SnZrBa2O6 (Fm-3m) | DFT-PBEsol | calculated direct gap Eg,dir: 3.869 eV [measured: BaZr0.5Sn0.5O3 (alloy, Pm-3m): band gap = 4.2 eV (UV-vis diffuse reflectance at room temperature)]
ordered SnS1.25Se0.75 (Cm) | DFT-PBEsol | lattice parameter a: 12.84 Å | cell parameter along the b axis: 7.422 Å | unit-cell edge length c: 7.474 Å | ρ: 4.956 g/cm^3 | nearest-neighbor distance averaged over all atoms: 2.607 Å | cell angle beta (conventional cell): 124.9 °
Mg2SnSiN4 (C2), at 12 GPa | DFT-r2SCAN | longest Mg–neighbour distance in the first coordination sphere: 2.056 Å | (V − V0)/V0: -6.375 %
ceria (CeO2) (Fm-3m), +1% (111) biaxial strain | CHGNet 0.3.0+D3(BJ) (machine-learned potential) | strain energy: 1.506 meV atom⁻¹ | mean in-plane stress (negative in compression): 1.903 GPa